Simulation summary

formula; symmetry; method; result; experimental value
Cs2HfIBr5; I4mm; HSE06; calculated band gap 3.73 eV; -
monoclinic C7H4N4S; P21/c, #14; HSE06; "calculated minimum direct band gap 3.69 eV; calculated band gap including spin-orbit coupling 3.65 eV"; -
Hf4PdC3; R-3m; r2SCAN; K0 200 GPa; -
tetragonal Sc2O; I41/amd, #141; r2SCAN; "stiffness matrix element C11 218 GPa; stiffness matrix element C12 101 GPa; stiffness matrix element C13 66.9 GPa; stiffness matrix element C33 190 GPa; stiffness matrix element C44 82.5 GPa; stiffness matrix element C66 84.0 GPa"; -
rhombohedral indium metal (In); R-3m, #166; r2SCAN; "intraband plasma frequency 9.78 eV; vF,rms 15.9 ×10⁵ m/s; bulk resistivity × electron mean free path 8.37 ×10⁻¹⁶ Ω m²; plasma frequency along the direction where it is lowest 9.08 eV; largest principal plasma frequency 10.12 eV; ρλ product along the best axis 7.89 ×10⁻¹⁶ Ω m²"; In (I4/mmm): plasma energy 10.9 eV (unrestricted Drude plus two-Lorentz fit)
monoclinic Y3Co2In3; C2/m, #12; r2SCAN; "intraband plasma frequency 2.04 eV; vF,rms 2.76 ×10⁵ m/s; bulk resistivity × electron mean free path 34.6 ×10⁻¹⁶ Ω m²; plasma frequency along the direction where it is lowest 1.51 eV; largest principal plasma frequency 2.56 eV; ρλ product along the best axis 22.9 ×10⁻¹⁶ Ω m²"; -
rhombohedral FrICl6; R-3m, #166; r²SCAN+rVV10; "me* in the ab plane 1.6 m0; c-axis electron effective mass 0.78 m0"; -
tetragonal TiAgZn; P4/nmm, #129; r2SCAN; "shear modulus 39.3 GPa; E 105 GPa; Poisson coefficient 0.34; density 7.58 g/cc; bulk modulus −V(∂P/∂V) 109 GPa; universal anisotropy index (5G_V/GR + KV/KR − 6) 3.3"; -
YSnOSe2; P4/nmm; r²SCAN+rVV10; D(EF) 0.12 per eV per atom; -
ZrNb3; Cmcm; r2SCAN; "L* 79; a* 4; CIELAB b* 3; chroma in the CIE L*a*b* colour space 5"; -
monoclinic Cu2Ge2As3P; C2, #5; r2SCAN; average volume per atom 20.5 Å³ per atom; -
Sc3O3(PO4); R3m; r2SCAN; average volume per atom 13.1 Å³ per atom; -
orthorhombic MoMnB2; Amm2, #38; r2SCAN; "imaginary part of the interband dielectric function at 0.5 eV 63; imaginary part of the interband dielectric function at 0.75 eV 55; imaginary part of the interband dielectric function at 1 eV 46; imaginary part of the interband dielectric function at 1.25 eV 36; imaginary part of the interband dielectric function at 1.5 eV 29; imaginary part of the interband dielectric function at 2 eV 30"; -
monoclinic C10H12La2O16; P21/c, #14; r²SCAN+rVV10; calculated band gap 4.18 eV; -
MgCu2Ag; Pmmn; r2SCAN; "shear modulus 30.2 GPa; E 82.4 GPa; Poisson coefficient 0.36; density 7.43 g/cc; bulk modulus −V(∂P/∂V) 101 GPa; universal anisotropy index (5G_V/GR + KV/KR − 6) 1.2"; -
monoclinic La(SH)S; P21/m, #11; r2SCAN; sulfur 3p band centre (filled states only, valence band top at zero) -1.65 eV; -